First-principles data

the Ta-Mo compound TaMo2 in Fd-3m, #227 was studied in RPA@r²SCAN, where its enthalpy of formation equals 0.06 eV per atom.
Within hybrid DFT (HSE06), Cs2Mg2KTlTe4 in Cm, #8 (+1.5% shear deformation between [100] and [010]) is found to have a calculated E_gap of 2.34 eV.
Within DFT (PBEsol), LaFe2BiO6 (lanthanum iron bismuth oxide) in R-3, #148 (remark: not the ground state) is found to have a calculated E_gap of 0.24 eV. Experimentally, LaFe2BiO6 (orthorhombic perovskite, Pnma) has a band gap of 2.17 eV (ceramic, UV-Vis-NIR diffuse reflectance).
Within r²SCAN+rVV10, Hf2TaVS8 in P3m1 is found to have a density of electronic states g(E) within roughly 0.4 eV on either side of the Fermi level of 0.332 states/eV per atom, a spin polarization P close to the Fermi level of 52.18 % and a maximum local spin moment of 1.297 Bohr magnetons.
Within DFT (r2SCAN), LaSeBr in Pnma is found to have a V/N of 27.9 A^3/atom.
Ca4Nb2O9 in P63/m was studied in SevenNet-l3i5 (machine-learned potential), where its elastic stiffness constant C44 equals 38.46 GPa, its Poisson's ratio νH in the Hill approximation equals 0.299, its longitudinal sound velocity vl (polycrystalline) equals 6.440 km s⁻¹, its transverse elastic wave velocity in the polycrystal equals 3.445 km s⁻¹ and its θD from the mean sound velocity equals 471.1 K.
Within DFT (LDA), the Mn-Ga compound Mn2Ga3 in P-3m1, #164 (spin polarization neglected) is found to have a density of electronic states g(E) within roughly 0.4 eV on either side of the Fermi level of 1.258 states/eV per atom.
SnSe (tin selenide) in I4/m, #87 ((001)-plane biaxial strain: +1.6%, cell clamped out of plane) was studied in DFT (PBEsol), where its electron effective mass m* equals 0.45 m₀.
Within OFR2, the Ti-Co-Pt-Zn compound TiCoPtZn in I-4m2, #119 is found to have a density of electronic states g(E) within roughly 0.4 eV on either side of the Fermi level of 0.371 states/eV per atom and a maximum local spin moment of 1.306 Bohr magnetons.
Within PBEsol+DMFT, Pd2Pt2Al in I4/mmm is found to have a highest long-lived on-site d-electron moment in the paramagnetic (PM) phase of 0.000 Bohr magnetons, a largest instantaneous d-shell moment m_inst of 0.695 Bohr magnetons and a mass enhancement m*/m of 1.006.
Within DFT (LDA), PtHfMoS6 (platinum hafnium molybdenum sulfide) in P3m1, #156 is found to have a density of electronic states g(E) within roughly 0.2 eV on either side of the Fermi level of 0.189 states/eV per atom.
C4Cl3CoO4Si in R3, #146 (under uniaxial strain of -0.75% in the [11-20] direction) was studied in DD-PBE0, where its calculated Eg (direct) equals 7.450 eV.
Within DFT (LDA), C8H26Al2N4 in P-1, #2 is found to have a calculated E_gap of 3.40 eV.
Within PET-OMAD-S+D3(BJ) (machine-learned potential), WSe2 (tungsten diselenide) in P-6m2, #187 (at a pressure of 4 GPa) is found to have a V/N of 19.4 A^3/atom. In experiments on WSe2 (P63/mmc) at ambient pressure, the volume is 20.15 Å³/atom (diffraction).
La2GaTe (lanthanum gallium telluride) in R-3m, #166 was studied in DFT (PBEsol), where its V/N equals 31.3 A^3/atom.
Within DFT (PBEsol), cubic cadmium telluride is found to have a harmonic average of the effective mass of holes over crystal directions of 0.136 m₀, a VRH shear modulus G of 14.03 GPa, an E_Hill of 37.84 GPa, an elastic stiffness constant C11 of 52.95 GPa and an elastic stiffness constant C12 of 35.96 GPa. As measured, it has a hole mass of 0.66 m_e (zincblende, 77 K), a shear modulus of 14.2 GPa, a Young's modulus of 38.4 GPa, a C11 of 53.8 GPa (293 K) and a C12 of 37.4 GPa (single crystal, 300 K).